{"formula": "InNp2Cl8", "sg": "C2/m", "xc": "r²SCAN+rVV10", "calculated band gap with SOC [eV]": 0.00}
{"formula": "WMoTe4", "sg": "Cm", "xc": "HSE06", "calculated band gap with SOC [eV]": 0.00}
{"formula": "Ag2BiO3", "sg": "Pnna", "xc": "HSE06", "calculated band gap with SOC [eV]": 0.00, "experiment": "Ag2BiO3 (Pnn2): optical gap 1.25 eV (roughly, at an unstated temperature, by spectroscopic ellipsometry, on a polycrystal)"}
{"formula": "Ti2Co2Pt", "sg": "P4/mbm", "xc": "r2SCAN", "calculated band gap with SOC [eV]": 0.00}
{"formula": "CaY2Pt2", "sg": "P4/mbm", "xc": "r2SCAN", "calculated band gap with SOC [eV]": 0.00}
{"formula": "La2MgPt4Sb3", "sg": "P-4m2", "xc": "r2SCAN", "calculated band gap with SOC [eV]": 0.00}
{"formula": "CrNiPt", "sg": "Imm2", "xc": "r2SCAN", "calculated band gap with SOC [eV]": 0.00}
{"formula": "YMgIr", "sg": "Pnma", "xc": "r2SCAN", "calculated band gap with SOC [eV]": 0.00}
{"formula": "Co2Rh2IrPt2", "sg": "C2/m", "xc": "r2SCAN", "calculated band gap with SOC [eV]": 0.00}
{"formula": "η-carbide-type W3Fe3N", "xc": "r2SCAN", "calculated band gap with SOC [eV]": 0.00}
{"formula": "Ba2Ag3Zn4Sn", "sg": "P-4m2", "xc": "r2SCAN", "calculated band gap with SOC [eV]": 0.00}
{"formula": "CaAlIrO6", "sg": "P-31c", "xc": "r2SCAN", "calculated band gap with SOC [eV]": 0.00}
{"formula": "Ba2UTaS6", "sg": "R-3m", "xc": "r²SCAN+rVV10", "calculated band gap with SOC [eV]": 0.00}
{"formula": "Ca3Au4P2", "sg": "C2/m", "xc": "r2SCAN", "calculated band gap with SOC [eV]": 0.00}
{"formula": "Co5Ir", "sg": "C2/m", "xc": "r2SCAN", "calculated band gap with SOC [eV]": 0.00}
{"formula": "Pb4MgTiNb2O12", "sg": "Pmm2", "xc": "HSE06", "calculated band gap with SOC [eV]": 3.58}
{"formula": "cubic Laves phase NdIr2", "xc": "r2SCAN", "remark": "4f levels left out", "calculated band gap with SOC [eV]": 0.00}
{"formula": "NiSn2", "sg": "Fm-3m", "xc": "r2SCAN", "calculated band gap with SOC [eV]": 0.00}
{"formula": "CaLaAuZn", "sg": "F-43m", "xc": "r2SCAN", "calculated band gap with SOC [eV]": 0.00}
{"formula": "Pt2AsO6", "sg": "P42/mnm", "xc": "HSE06", "calculated band gap with SOC [eV]": 0.00}
{"formula": "CaPtAuSb2", "sg": "P21/m", "xc": "HSE06", "calculated band gap with SOC [eV]": 0.00}
{"formula": "Sr7Sn3O2", "sg": "Cmmm", "xc": "HSE06", "calculated band gap with SOC [eV]": 0.00}
{"formula": "Li4PmHo3Te8", "sg": "R-3m", "xc": "r²SCAN+rVV10", "remark": "4f levels left out", "calculated band gap with SOC [eV]": 0.90}
{"formula": "Mg6In5Sn", "sg": "Cmmm", "xc": "r2SCAN", "calculated band gap with SOC [eV]": 0.00}
{"formula": "Pd4SnSb", "sg": "C2/m", "xc": "r2SCAN", "calculated band gap with SOC [eV]": 0.00}
{"formula": "Pd3AuSb", "sg": "C2/c", "xc": "r2SCAN", "calculated band gap with SOC [eV]": 0.00}
{"formula": "Mn5Sb2", "sg": "Ibam", "xc": "r2SCAN", "calculated band gap with SOC [eV]": 0.00}
{"formula": "Pd3SnTe", "sg": "Pmc21", "xc": "HSE06", "calculated band gap with SOC [eV]": 0.00}
{"formula": "Ba5Pt2AlO11", "sg": "Pnma", "xc": "r2SCAN", "calculated band gap with SOC [eV]": 0.00}
{"formula": "Sc4Pt2Zn3", "sg": "P-3m1", "xc": "r2SCAN", "calculated band gap with SOC [eV]": 0.00}
{"formula": "CaPtZnSi2", "sg": "I-4m2", "xc": "r2SCAN", "calculated band gap with SOC [eV]": 0.00}
{"formula": "Y8Te4Se3S", "sg": "R-3m", "xc": "HSE06", "calculated band gap with SOC [eV]": 0.00}